Simulation summary

crystal & symmetry & functional & E_form [eV per atom] & measured \\
\hline
KLi2Sb & P63/mmc & r²SCAN & -0.68 & - \\
Ca2DySi3 & Cmcm & r²SCAN & -0.68 & - \\
K3TaS4 & Pnma & r2SCAN+rVV10 & -1.48 & - \\
scheelite-type KTcO4 & - & r²SCAN & -1.85 & formation enthalpy = -1022 kJ/mol (assessed cycle from measured solution and combustion enthalpies) \\